Within r2SCAN, the (110) surface of Cr3Si in Pm-3n is found to have a surface energy σ of 2.6 J/m2.
Ac$_2$MgO$_2$ in I4/mmm, No. 139 was studied in r2SCAN, where its net magnetization equals 0.0 μB/atom.
CdInAsS in R3m, No. 160 was studied in G0W0 from r²SCAN, with spin-orbit coupling where it matters, averaged at 300 K, over all directions, where its direction-averaged hole mass from G0W0 equals 0.259 mₑ.
Within rev-vdW-DF2, cubic GeTe in Fm-3m is found to have a mean atomic volume of 27 Å³ per atom. Experiment gives it a volume of 26.81 Å³/atom (diffraction).
AgZnInTe3 in Cm was studied in HSE06, where its theoretical smallest valence-to-conduction band separation at the same k-point equals 1.01 eV.
Within r2SCAN, a (001) slab of Ra$_2$IrO$_5$ in Pnma, No. 62 is found to have an E$_{vac}$ − E$_{VBM}$ of 3.1 eV.
Within r²SCAN+rVV10, with independent particles, Sb$_5$Se$_8$ in F$\bar{4}$3m, No. 216 is found to have a thin-film extinction coefficient (k) at λ = 193 nm of 1.99 and a 193 nm refractive index (RI) of the film of 0.99.
zinc-blende ZnSe in F$\bar{4}$3m, No. 216 was studied in HSE06, where its theoretical E$_{gap}$ equals 2.5 eV. Experiment gives it a band gap of 2.8 eV (0 K).
Within r2SCAN, CeScSb in I4/mmm, No. 139 is found to have a theoretical E$_{gap}$ of 0.0 eV.
Th$_3$PN$_3$ in R$\bar{3}$, No. 148 was studied in derived from AMSET without the carriers' screening of phonons (r²SCAN's bands fitted to HSE06's, with spin-orbit coupling), and from the phonons' Boltzmann equation (r²SCAN), where its maximum p-type thermoelectric figure of merit at 600 K (κ$_L$ scaled from 300 K) equals 0.098.
PrGaO3 in Pnma was studied in HSE06 (remark: 4f levels left out), where its theoretical E$_{gap}$ equals 5.5 eV.
Within r²SCAN+rVV10, two-layer pseudowollastonite (monocalcium silicate) in C2/c, No. 15 is found to have a bulk modulus K of 93 GPa. Measurements on CaSiO3 (C2/c) find a bulk modulus of 81 GPa (single crystal, single-crystal XRD in diamond anvil cell to 10 GPa).